{"formula": "B1 AlN", "xc": "HISS", "V/N [Å³/atom]": 8, "expt.": "AlN (P63mc): volume = 10.43 Å³/atom (diffraction)"}
{"formula": "tetragonal Co3Ga", "sg": "I4/mmm", "xc": "HSEsol", "remark": "doubtful: the cell isn't fully relaxed", "V/N [Å³/atom]": 12}
{"formula": "tetragonal NbV5In2", "sg": "I4/mmm", "xc": "r²SCAN", "V/N [Å³/atom]": 16}
{"formula": "orthorhombic In3AlAs4", "sg": "Amm2", "xc": "PET-OMat-S+D3(BJ) (machine-learned potential)", "V/N [Å³/atom]": 27}
{"formula": "orthorhombic Ta5Bi", "sg": "Cmmm", "xc": "r²SCAN", "V/N [Å³/atom]": 19}
{"formula": "ZrWGe2Si2", "sg": "P4mm", "xc": "GGA-PBEsol", "V/N [Å³/atom]": 15}
{"formula": "hexagonal AgAl2B6", "sg": "P6/mmm", "xc": "GGA-PBEsol", "V/N [Å³/atom]": 9}
{"formula": "monoclinic K3La3S3Te2Se", "sg": "Cm", "xc": "r²SCAN+SOC", "V/N [Å³/atom]": 33}